| Formula | Symmetry | Case | lab value | Functional | Remark | Result |
|---|---|---|---|---|---|---|
| wurtzite GaP | P63mc | Al substituting for Ga, 1 in 24 | GaP (wurtzite, P63mc): band gap 2.13 eV (nanostructure, 4 K) | mBEEF | - | calculated maximum bandgap in the neighbourhood of the Fermi energy 1.918 eV; calculated ε(lowest unoccupied) − ε(highest occupied) 1.918 eV |
| Ca2Pt3CuAs4 | P-4m2, tetragonal | neutral V(As) center (site 1 of 3), 30-atom cell | - | r2SCAN+SOC | - | density of states N(E) averaged over approximately EF ± 0.4 eV 0.393 states/eV per atom |
| C54-TiSi2 | - | K substituting for Ti, 6.25% K | - | v2-sregTM | - | density of states N(E) averaged over approximately EF ± 0.4 eV 0.386 states/eV per atom |
| Cs2ZnF5 | P4/mmm, tetragonal | - | - | SevenNet-l3i5 (machine-learned potential) | - | formation energy from the elements -2.33 eV per atom |
| CdSiP2 chalcopyrite | - | Pd(Cd) center, 1 in 10 | - | PET-OMat-S (machine-learned potential) | - | substitution energy 0.32 eV |
| V4C2PS | P-6m2 | neutral S-on-C antisite, 32-atom cell | - | HSEsol | - | density of states N(E) averaged over approximately EF ± 0.4 eV 0.446 states/eV per atom |
| tetragonal Pt3Al | P4/mbm, tetragonal | - | - | HSE06 | - | density of states N(E) averaged over approximately EF ± 0.4 eV 0.406 states/eV per atom |
| Tl6SI4 | P4/mnc, tetragonal | - | band gap 2.04 eV (direct) | N12-SX | - | calculated maximum bandgap in the neighbourhood of the Fermi energy 2.442 eV; calculated ε(lowest unoccupied) − ε(highest occupied) 2.442 eV |
| Zr3Ru2Si4(010) surface | C2/m, monoclinic | 8.0 Å film | - | PBEsol | - | work function φ 4.37 eV |
| Al5As3Sb2 | R3m, rhombohedral | - | - | HISS+SOC | - | calculated Eg 1.42 eV |
| MgLaRhSi2(100) surface | I-4m2, tetragonal | 6.2 Å film | - | HSE06 | doubtful: it includes the strain energy of another functional's geometry | surface formation energy 1.54 J/m^2 |
| SnGe4S2Te3 | R3m | (11-20) surface, 4.1 Å film | - | SOGGA | doubtful: it includes the strain energy of another functional's geometry | surface formation energy 0.29 J/m^2 |